PW91 predicts that the (110) facet of zinc-blende cadmium sulfide (space group F-43m, #216) (8.3 Å film) has an E<sub>vac</sub> − E<sub>CBM</sub> of 4.35 eV. When CdS (P63mc) is measured, the electron affinity is 4.5 eV (n-type). PBE+D3 predicts that the (11-20) facet of Cu<sub>2</sub>SnBi (space group P-6m2, #187) (4.2 Å film) (remark: doubtful: it includes the strain energy of another functional's geometry) has a surface energy per unit area of 0.90 J m⁻². DFT-PBE predicts that a neutral Ni vacancy (V<sub>Ni</sub>) (site 4 of 4) in Ni<sub>4</sub>SiGe<sub>3</sub> (space group Pm, #6) (32-atom cell) has a density of electronic states g(E) within roughly 0.4 eV on either side of the Fermi level of 0.312 states/eV per atom. PBE0 gives a neutral N vacancy (V<sub>N</sub>) (next to 1 Al and 3 Ga) in GaAl<sub>2</sub>N<sub>3</sub> (space group P3m1, #156) (24-atom cell) (remark: doubtful) a net spin magnetization integrated over the cell of 0.500 μ_B and a maximum site-projected spin moment of 0.072 μ_B. DFT-PBE gives a Ge-on-Si substitution (Ge<sub>Si</sub>) in VCoSi (space group F-43m, #216) (1 in 8) a unit-cell edge length a of 5.429 angstrom, an avg. dopant–NN distance (4 neighbors) of 2.381 angstrom and a relative variation of the volume per atom of 0.671 %. DFT-PBEsol predicts that a N-on-O substitution (N<sub>O</sub>) in BaSrTiZrO<sub>6</sub> (space group F-43m, #216) (8.33% N) has a unit-cell edge length a of 8.116 angstrom, an avg. dopant–NN distance (2 neighbors) of 2.068 angstrom and a relative variation of the volume per atom of 0.660 %. DFT-r2SCAN gives neutral antisite In on the Ti sublattice (In<sub>Ti</sub>) in Ti<sub>2</sub>InN MAX phase (32-atom cell, from the pure elements) a ΔE<sub>f</sub> of 3.89 eV. DFT-PBEsol gives the (110) surface of Y2Sc3N5 (space group I4/mmm) (7.0 Å film) an IP of 3.24 eV. DFT-PBEsol predicts that a freestanding sheet of Sn<sub>2</sub>Te<sub>3</sub>Se has a formation energy per atom of -0.11 eV/atom. DFT-PBE gives B3 magnesium telluride a calculated minimum vertical band gap of 2.354 eV. As measured, it has a band gap of 3.5 eV (quoted in the Experimental column of Table 1). PBE+D3(BJ) gives a neutral native Cl interstitial (Cl<sub>i</sub>) in cadmium chloride (CdCl<sub>2</sub>) (space group R-3m, #166) (48-atom cell, Cd-rich) a ΔE<sub>f</sub> of 3.32 eV. HSEsol predicts that the (100) surface of anatase TiO2 (space group I41/amd) (5.7 Å film) has an IP of 7.98 eV. Measurements on TiO2 (anatase, I41/amd) find an ionisation energy of 7.3 eV (valence band maximum relative to vacuum).